Computed values

- CaCu5-type YCo5: DFT (LDA) net magnetization 1.17 μ_B/atom; vs measured: saturation moment per atom 1.388 μB